First-principles data

We ran r²SCANh on BaCoRuH6 (space group Cc, No. 9) and found that its calculated smallest direct gap is 2.13 eV, its density ρ is 5.06 g/cm3 and its formation energy ΔE_cp relative to the most competing phases is 43 meV per atom.
When TaSiO4 (space group P1, No. 1) is calculated with DFT (r2SCAN), the calculated smallest direct gap is 1.40 eV.
When LiMnMoO4F (space group P-1, No. 2) is calculated with hybrid DFT (HSE06), the calculated smallest direct gap is 3.38 eV and the calculated band gap with SOC is 3.38 eV.
When ordered W0.5Mo0.5S2 (space group Pmm2, No. 25) is calculated with hybrid DFT (HSE06), the calculated smallest direct gap is 2.20 eV and the calculated band gap with SOC is 1.76 eV. Experimentally, W0.5Mo0.5S2 (alloy, P63/mmc) has a smallest direct gap of 1.85 eV (photoluminescence) and a band gap of 1.4 eV (photoluminescence at ambient conditions).
We ran DFT (r2SCAN) on Li4AgTiSi2O9 (space group P4mm, No. 99) and found that its calculated smallest direct gap is 0.87 eV.
When Zn2GeO3 (space group P2_1/c, No. 14) is calculated with DFT (r2SCAN), the calculated smallest direct gap is 3.22 eV.
We ran hybrid DFT (HSE06) on Fe3GaO6 (space group C2/c, No. 15) and found that its calculated smallest direct gap is 2.78 eV, its density ρ is 5.14 g/cm3 and its formation energy ΔE_cp relative to the most competing phases is 46 meV per atom.
When Bi3NiO6 (space group P-1) is calculated with r²SCAN+U+rVV10, the calculated smallest direct gap is 1.26 eV.
When BaSO4 (space group P-43m, No. 215) is calculated with hybrid DFT (HSE06), the calculated smallest direct gap is 7.33 eV and the calculated band gap with SOC is 6.94 eV.
When FeInO3 (space group Pna2_1, No. 33) is calculated with hybrid DFT (HSE06), the calculated smallest direct gap is 3.44 eV.
When Cs3AgO (space group Pm-3m) is calculated with hybrid DFT (HSE06), the calculated smallest direct gap is 0.84 eV.
When CaYNiF7 (space group Pca2_1, No. 29) is calculated with r²SCAN+U, the calculated smallest direct gap is 4.75 eV.
We ran hybrid DFT (HSE06) on Ag2HgZnCl4 (space group I-42m) and found that its calculated smallest direct gap is 3.38 eV and its calculated band gap with SOC is 2.42 eV.
We ran hybrid DFT (HSE06) on Be13Si3B6C2 (space group P-4m2, No. 115) and found that its calculated smallest direct gap is 0.86 eV.
When FeSi2B12 (space group Pnma, No. 62) is calculated with DFT (r2SCAN), the calculated smallest direct gap is 0.50 eV.
We ran hybrid DFT (HSE06) on ZnMoO4 (space group P63mc) and found that its calculated smallest direct gap is 6.05 eV. Experiment gives ZnMoO4 (P2/c) an optical gap of 3.17 eV (at an unstated temperature, by optical absorption, on a powder of microcrystals).
When BeB2O4 (space group P2_1/m, No. 11) is calculated with hybrid DFT (HSE06), the calculated smallest direct gap is 9.50 eV.
When Mg8GeSi3O16 (space group Pm, No. 6) is calculated with DFT (r2SCAN), the calculated smallest direct gap is 5.17 eV.
We ran hybrid DFT (HSE06) on SrRu2O6 (space group P-31m, No. 162) and found that its calculated smallest direct gap is 2.49 eV and its density ρ is 5.20 g/cm3. In the lab, it shows a band gap of 0.4 eV (single crystal, 10 K, Ru L3 RIXS).
We ran hybrid DFT (HSE06) on Li2SiO3 (space group Cmc2_1, No. 36) and found that its calculated smallest direct gap is 7.51 eV.
We ran hybrid DFT (HSE06) on TlAsO3 (space group P21) and found that its calculated smallest direct gap is 4.35 eV.
When Mg2Sc2Se5 (space group C2/m, No. 12) is calculated with r²SCAN+rVV10, the calculated smallest direct gap is 1.58 eV.
When Mo5S12 (space group P622, No. 177) is calculated with hybrid DFT (HSE06), the calculated smallest direct gap is 1.11 eV and the calculated band gap with SOC is 0.89 eV.
We ran DFT (r2SCAN) on ordered Ba0.4Sr0.6O (space group R-3m, No. 166) and found that its calculated smallest direct gap is 3.49 eV.
We ran r²SCAN+rVV10 on YCu5S4 (space group P-1, No. 2) and found that its calculated smallest direct gap is 1.32 eV.
We ran hybrid DFT (HSE06) on β-MnO2 (space group P42/mnm) and found that its calculated smallest direct gap is 2.20 eV, its density ρ is 5.30 g/cm3 and its formation energy ΔE_cp relative to the most competing phases is -33 meV per atom. Experimentally, it has a band gap of 0.26 eV (powder) and a density of 5 g/cm³ (pyrolusite, specific gravity).
When Rb3Fe2GaO6 (space group P222_1, No. 17) is calculated with hybrid DFT (HSE06), the calculated smallest direct gap is 4.66 eV.
When Ag3ScZrTe5 (space group C2/m, No. 12) is calculated with r²SCAN+rVV10, the calculated smallest direct gap is 0.52 eV.
When CsLi3Ge4 (space group P-43m) is calculated with hybrid DFT (HSE06), the calculated smallest direct gap is 2.25 eV and the calculated band gap with SOC is 2.03 eV.
When Cu2ZnMn(AsO4)2 (space group Pmma, No. 51) is calculated with r²SCAN+U, the calculated smallest direct gap is 1.05 eV.
When CsCN (space group R3m, No. 160) is calculated with hybrid DFT (HSE06), the calculated smallest direct gap is 7.07 eV.
When Cu2OF2 (space group C2/c, No. 15) is calculated with hybrid DFT (HSE06), the calculated smallest direct gap is 3.98 eV.